DFT results

Within PBE0, monoclinic OsGe₂ (#12) is found to have a ΔH_f of -0.19 eV atom⁻¹.
Within PBEsol, defect chalcopyrite HgIn₂Te₄ is found to have a calculated energy band gap of 0.50 eV. Measurements on HgIn2Te4 (I-4) find a band gap of 0.86 eV.
CdSiP₂ chalcopyrite was studied in r2SCAN (remark: the highest polar mode's), where its zone-center TO phonon frequency equals 477 cm-1.
Within MS2, hexagonal WC (P-6m2) is found to have a single-crystal elastic constant C33 of 1003 GPa, a single-crystal elastic constant C44 of 326 GPa and a single-crystal elastic constant C66 of 246 GPa. Experimentally, it has a C33 of 972 GPa (single crystal, ultrasonic pulse-echo) and a C44 of 328 GPa (single crystal, ultrasonic pulse-echo).
AlB2-type ZrB₂ was studied in r2SCAN+D4, where its atomic volume equals 10.2 Å³ per atom. In experiments on it, the volume is 10.18 Å³/atom (diffraction).
Within PBEsol, orthorhombic Cs₂Hg₃S₄ (#72) is found to have a unit cell dimension a of 6.306 Å, a b lattice parameter of 11.544 Å and a lattice constant c of 14.209 Å. Measurements on it find a = 6.278, b = 11.601, c = 14.431 Å (293 K, diffraction, on the paper's own axes).
Within HSE06+D3, tetragonal TlInTe₂ (#140) is found to have an atomic volume of 30.7 Å³ per atom. Experiment gives it a volume of 32.38 Å³/atom (diffraction).
monoclinic KSi₂P₃ (#15) was studied in r2SCANh, where its calculated energy band gap equals 1.71 eV.